DFT results

rev-vdW-DF2 predicts that Ba₂SnTiO₆ (Amm2, No. 38) has a theoretical electronic band gap of 2.16 eV.

rev-vdW-DF2 predicts that tungsten triselenide (WSe₃) (P4/nmm, No. 129) (remark: doubtful) has a DOS within ~0.2 eV of EF of 0.243 states/eV per atom.

PBE predicts that γ-lithium arsenate has a crystal density of 2.984 g cm⁻³, a mean NN distance of 1.813 Å, a lattice parameter along the a axis of 10.89 Å, a unit-cell edge length b of 6.343 Å, a c-axis lattice parameter of 5.146 Å and a mean distance between the arsenic site and the 4 closest atoms of 1.725 Å. In the lab, it shows a density of 3.07 g/cm³ (orthorhombic) and a = 10.76 Å (X-ray powder diffraction, on the paper's own axes).

PBEsol predicts that NiTa2O6 (P-1) (remark: doubtful) has a directionally averaged hole effective mass (harmonic mean) of 4.233 mₑ.